compound & symmetry & system & functional & remark & result & experimental value \\
\hline
Ba4CaO5 & I4/m & - & rigid-ion Morse (force field) & - & Hill shear modulus 32.76 GPa; Young's modulus (Voigt–Reuss–Hill average) 83.74 GPa; elastic constant C11 131.7 GPa; elastic constant C12 38.31 GPa; elastic constant C13 20.70 GPa; elastic constant C33 143.7 GPa & - \\
CBrN & I4mm & - & r²SCAN+D3(BJ) & doubtful & cell length a 5.232 Å & - \\
CNb₂ & P3̄m1 & - & GGA-PBEsol & - & D(E) averaged from about 0.2 eV below to about 0.2 eV above E_F 0.491 states/eV per atom; mean Fermi velocity ⟨v_F⟩ 3.038 10⁵ m/s & - \\
V₅Zr₄ & I4/mmm & in the unit cell of Ta₄V₅ & r²SCAN & doubtful: the cells may be in different spin or electronic states, so their differences needn't come from the stated change & D(E) averaged from about 0.2 eV below to about 0.2 eV above E_F 1.308 states/eV per atom & - \\
TiGeO₄ & I4̄m2 & in the unit cell of TiVO₄ & HSE & - & calculated bandgap energy 3.96 eV & - \\
Co2PtTiSi2 & P-4m2 & - & r²SCAN & - & formation energy from the elements -0.23 eV/atom & - \\
hafnium (Hf) & Fm3̄m & - & GGA-PBEsol & - & cell volume per atom 21.5 Å3/atom & Hf (P63/mmc): volume 22.35 Å³/atom (diffraction) \\
Zr4WN4 & I4/m & - & GGA-PBEsol & - & D(E) averaged from about 0.2 eV below to about 0.2 eV above E_F 0.216 states/eV per atom & - \\
BaCuF6 & R-3m & - & WC & - & D(E) averaged from about 0.2 eV below to about 0.2 eV above E_F 0.491 states/eV per atom; DOS spin polarization near E_F 95.13 %; maximum atom-resolved spin moment 0.476 Bohr magnetons & - \\
rhombohedral bismuth & R3̄m & biaxially strained by +2% in the (101̄0) plane & r²SCAN & - & calculated bandgap energy 0.00 eV & unstrained Bi (R-3m): smallest direct gap 0.01 eV (semimetal, gap at L point, approximate) \\
Ni₃O₂ & Cmcm & - & r²SCAN & - & D(E) averaged from about 0.2 eV below to about 0.2 eV above E_F 0.555 states/eV per atom; DOS spin polarization near E_F -57.30 %; maximum atom-resolved spin moment 1.225 Bohr magnetons & - \\
Ni₂Pt₂Co₃Mn₃ & P4mm & - & GGA-PBEsol & - & cell volume per atom 11.8 Å3/atom & - \\
SnTiS₄ & I4̄ & - & GGA-PBEsol & - & CBM effective mass 0.65 mₑ & - \\
B2 NiMn & Pm-3m & +1% uniaxial strain along [001] & PBEsol+DMFT & - & largest local d moment surviving at long times in the paramagnet 3.531 Bohr magnetons; largest instantaneous d-shell moment m_inst 3.683 Bohr magnetons & - \\
Ru₂Si₃Ge & Pn3̄m & - & r²SCAN & - & crystal density 6.443 g cm⁻³; average nearest-neighbor distance ⟨d_NN⟩ 2.468 Å; cell length a 5.699 Å; avg. NN distance at the Ru site (8 neighbors) 2.468 Å & - \\
tetrataenite (FeNi) & - & uniaxial strain ∥ [110]: +0.75% & MEAM (force field) & - & cell volume per atom 11.5 Å3/atom & unstrained FeNi (P4/mmm): volume 11.49 Å³/atom (diffraction) \\